N2VZr in No. 156 was studied in GGA-PBEsol, where its mean atomic volume equals 10.1 A^3/atom.
Experimentally, unstrained RhSn2 (C16, I4/mcm) has a band gap of 0 eV (a metal, no gap). Within GGA-PBEsol, RhSn2 in I4/mcm (+2% biaxial strain in the (110) plane) is found to have a calculated energy gap of 0.00 eV.
MoNbS2Se2 in No. 160 was studied in rev-vdW-DF2, where its electronic density of states near the Fermi level (within about 0.2 eV) equals 0.484 states/eV per atom.
MgNb6Pd3 in No. 38 was studied in r²SCAN, where its ΔH_f equals -0.21 eV per atom.
Ga5P3As2 in C2 (-1% biaxial strain in the (010) plane) was studied in DFT-LDA, where its average electron effective mass equals 0.07 m_e.
C30H12O4 in No. 2 (pressure: 2 GPa) was studied in r²SCAN+rVV10, where its harmonic average of the effective mass of holes over crystal directions equals 1.374 m_e.
Within MACE-MPA-0 (machine-learned potential), Ba2HfO6Zr in No. 123 is found to have a ΔH_f of -3.45 eV per atom.
Within HSE, Ag3Cu4Hf4Pd in No. 65 is found to have an electronic density of states near the Fermi level (within about 0.4 eV) of 0.333 states/eV per atom.
Measurements on ScCuO2 (R-3m) find a volume of 12.75 Å³/atom (diffraction). delafossite ScCuO2 in R-3m was studied in GGA-PBEsol, where its mean atomic volume equals 12.6 A^3/atom.
Within PET-OMat-S (machine-learned potential), Cu2Y2Zn in No. 127 is found to have a ΔH_f of -0.29 eV per atom.
Within r²SCAN, MgPbPd4SnY in No. 12 is found to have a mean atomic volume of 18.6 A^3/atom.
As measured, Ge3V5 (P63/mcm) has a = 7.273, c = 4.958 Å (D8_8 type, hot-pressed specimen with 40 at-% Ge, X-ray diffraction). Within r²SCAN, Ge3V5 in No. 193 (remark: doubtful) is found to have a cell length a of 7.262 Å, a unit-cell parameter c of 4.945 Å, a crystallographic density D_x of 6.950 g/cm3, a nearest-neighbor distance averaged over all atoms of 2.479 Å, a shortest Ge–neighbor distance in the first coordination shell of 2.481 Å and a longest Ge bond length in the first coordination shell of 2.951 Å.